First-principles data

When tetragonal PdSe (palladium(II) selenide) in P42/m (-1.2% uniaxial strain along [110]) is calculated with r2SCAN, the DOS within ~0.4 eV of EF is 0.147 states/eV per atom.

We ran MACE-MPA-0 (machine-learned potential) on InAl2As2Sb in Imm2 (-1% uniaxial strain along [001]) and found that its strain energy is 0.374 meV/atom and its applied uniaxial stress (σ > 0 for tension) is -0.437 GPa.

We ran r²SCAN+D3(BJ) on triclinic ordered In0.5Al0.5Sb0.25P0.25As0.5 in P1 (P1 order with 67% unlike pairs) and found that its directionally averaged hole effective mass (harmonic mean) is 0.398 m0.

We ran LDA on rock-salt vanadium carbide and found that its DOS within ~0.2 eV of EF is 0.533 states/eV per atom and its average Fermi velocity is 4.869 10⁵ m/s.

Experiment gives H2NiO2 (P-3m1) at ambient pressure a volume of 7.80 Å³/atom (293 K, diffraction). When theophrastite (H2NiO2) (at 0.5 GPa) is calculated with LDA+U, the volume per atom is 7.0 Å3/atom.

We ran PBEsol on tetragonal PdLi2H4 in I4/mmm (+3% biaxial strain in the (001) plane) and found that its calculated smallest valence-to-conduction band gap at the same k-point is 1.959 eV.

When trigonal WMoReS9 in P3m1 is calculated with PET-MAD-S 1.6 (machine-learned potential) (remark: without LO-TO splitting), the highest Γ-point phonon frequency is 504 cm-1.

We ran PBE on monoclinic AlGa2In3Sb6 in Cm and found that its crystal density is 5.179 g/cm³, its mean nearest-neighbour distance is 2.738 angstrom, its a-axis lattice constant is 16.85 angstrom, its unit-cell edge length b is 4.529 angstrom, its lattice parameter c is 10.84 angstrom and its β (conventional cell) is 105.9 deg.

When tetragonal NbZr2CN2 in I4mm is calculated with PET-OMat-S (machine-learned potential), the E_f is -1.28 eV per atom.

When a freestanding sheet of ordered Sn0.5Ge0.5Bi2Te4 is calculated with PBEsol, the EA is 4.33 eV.

When NdV6Co6 in P6/mmm is calculated with PBE, the a-axis lattice constant is 4.874 angstrom and the lattice parameter c is 8.224 angstrom.

When tetragonal NbVBa2O6 in P4/mmm (-0.75% uniaxial strain along [001]) is calculated with MACE-MPA-0 (machine-learned potential), the strain energy is 0.355 meV/atom and the applied uniaxial stress (σ > 0 for tension) is -1.058 GPa.

When RuCoCu4Al6 in P2/m is calculated with PBEsol, the volume per atom is 13.5 Å3/atom.

When SrMgO2 in P4/mmm is calculated with r²SCAN+rVV10, the E_f is -2.67 eV per atom.

We ran SevenNet-l3i5 (machine-learned potential) on hexagonal ordered BaHfSe1.5Te1.5 in P-6m2 (at 4 GPa) and found that its volume per atom is 29.5 Å3/atom.

When CoPtCuNi in P4mm is calculated with PBE, the magnetization M is 0.60 μB per atom.

When rhombohedral SbNiO3 in R-3c is calculated with MACE-MPA-0 (machine-learned potential) (remark: doubtful: it relaxed to a cell whose proportions differ from the given one's by over 8%), the bulk modulus B0 is 145 GPa.

We ran PBEsol on orthorhombic ordered Ga0.25Al0.75As in Pmm2 and found that its isotropic aggregate VS is 3.133 km/s and its elastic Debye temperature θD is 364.9 K.

When monoclinic Ge3Hf3N8 in C2 is calculated with PBEsol, the calculated electronic band gap is 1.68 eV.

We ran r²SCAN+D3(BJ) on a freestanding sheet of SnSSe and found that its directionally averaged hole effective mass (harmonic mean) is 0.390 m0.

We ran PBE on orthorhombic Sn4Pt in Ccce and found that its DOS within ~0.2 eV of EF is 0.340 states/eV per atom.

We ran optB88-vdW on hexagonal NbO2 (niobium dioxide) in P63/mmc and found that its DOS within ~0.2 eV of EF is 0.770 states/eV per atom.

We ran PBEsol on monoclinic MoCoGe2 in P21 (+2% uniaxial strain along [010]) and found that its longest center-to-vertex distance in the Co coordination polyhedron is 3.030 angstrom and its average transverse strain is -0.626 %.

When Cu2MnTiS4 in I-42m is calculated with PBEsol (remark: not the ground state), the calculated electronic band gap is 0.47 eV.

We ran PW91 on tetragonal HfO2 (hafnia) in P42/nmc (-3% biaxial strain in the (001) plane) and found that its strain energy is 37.52 meV/atom and its mean biaxial stress (tension positive) is -18.43 GPa.

We ran PET-OMat-S (machine-learned potential) on trigonal VNbTa2C2 in P3m1 and found that its volume per atom is 13.3 Å3/atom.

We ran MACE-MPA-0 (machine-learned potential) on tetragonal Nb2MgCaP4 in P4/mmm and found that its volume per atom is 18.3 Å3/atom.

We ran MACE-MPA-0 (machine-learned potential) on InGaNAs in R3m (-1% biaxial strain in the (0001) plane) and found that its volume per atom is 19.2 Å3/atom.

We ran MACE-MPA-0 (machine-learned potential) on Ta2WGe6 in C222 (-1.5% uniaxial strain along [100]) and found that its strain energy is 3.238 meV/atom and its applied uniaxial stress (σ > 0 for tension) is -4.413 GPa.

When rhombohedral In3Sc4N7 in R3m is calculated with WC, the electron effective mass m* is 0.48 m0.

When monoclinic ordered GaTe0.375Se0.375S0.25 in Cm (+1.5% uniaxial strain along [010]) is calculated with PBE+D3(BJ), the a-axis lattice constant is 32.95 angstrom, the unit-cell edge length b is 3.916 angstrom, the lattice parameter c is 6.617 angstrom, the crystal density is 4.902 g/cm³, the mean nearest-neighbour distance is 2.474 angstrom and the shortest Te–X distance (X in the first shell) is 2.639 angstrom.

When orthorhombic OsCs2Cl3Br3 in Fmm2 is calculated with MACE-MPA-0 (machine-learned potential), the E_f is -1.23 eV per atom.